DFT results

Formula	Space group	Case	Functional	Remark	Result	lab value
Nb2PtPd	P4/mmm	-	GGA-PBEsol	-	V/N 15.8 Å^3/atom	-
HfScCu	P4/nmm	-	GGA-PBEsol	-	bulk modulus B 96 GPa	-
CaNiIn2	#63	-	optPBE-vdW	-	V/N 22.0 Å^3/atom	-
PtFe2	Fm-3m	-	HSE12s	-	calculated E_gap 0.00 eV	-
Zn3Al	#12	(010)-plane biaxial strain: +2%	optB88-vdW	-	calculated E_gap 0.00 eV	-
MgCdZn2Se4	#121	-	MGGAC	-	calculated E_gap 2.70 eV	-
ZrGeTe	#129	-	GGA-PBEsol	-	V/N 21.1 Å^3/atom	volume = 21.42 Å³/atom (diffraction)
MgScInS4	Imma	-	GGA-PBEsol	doubtful	average high-frequency dielectric constant 7.350; average lattice thermal conductivity at 300 K 7.697 W/(m K); κ_l,avg (300 K, no isotope scattering) 7.720 W/(m K); polarization-averaged long-wavelength refractive index 2.711	-
CaC2	P42/mnm	-	r²SCAN	-	max. Γ phonon freq. (computed cell) 1949 1/cm	-
CaZn2Si2	#139	-	GGA-PBEsol	-	lowest zone-centre optic mode frequency (negative when imaginary) -32.92 1/cm	-
Mg3TaPd4	#123	-	HSE	-	D(E) averaged from about 0.2 eV below to about 0.2 eV above E_F 0.361 states/eV per atom	-
CdSnSiO5	C2/c	-2.4% uniaxial strain along [001]	MACE-MPA-0+D3(BJ) (machine-learned potential)	-	V/N 12.1 Å^3/atom	-